Calculated properties

We ran PBEsol ΔSCF, scaled to measurement on SrSeO₃ [#62] and found that its predicted lowest Ce³⁺ 4f → 5d excitation energy is 3.86 eV.

We ran an optimally tuned hybrid (PBE-based) on In2Ti2O7 [C2/m] and found that its tuned short-range exact-exchange mixing parameter is 23.1 % and its spread of the WF selected for tuning is 1.07 Å².

When MnPtZn₂(012) [#59] is calculated with r2SCAN meta-GGA, the surface energy γ is 1.37 J m⁻².

We ran RPBE on CoIn₃ [#136] (remark: on (111)) and found that its EDL capacitance calculated with the RPBE functional is 18.6 μF/cm² and its DFT-RPBE potential of zero charge (pzc) is -0.77 V.

When AgZn₂InTe₄ [#121] is calculated with DD-r²SCANH with spin-orbit coupling, the calculated band gap is 1.44 eV.

We ran rev-vdW-DF2 on TbIBr₂ [#12] and found that its crystal density is 4.92 g/cm^3 and its decomposition energy (negative if stable) is 3 meV per atom.

When InAsTe₃ [#11] is calculated with r²SCAN+rVV10, the energy cost of exfoliation per unit area (ΔE_exf) is 20.1 meV/Å^2.

When olivine-type CaYGaO4 [Pnma] is calculated with r2SCAN meta-GGA, the crystal density is 4.43 g/cm^3, the decomposition energy (negative if stable) is -16 meV per atom and the E_coh is 6.02 eV atom⁻¹.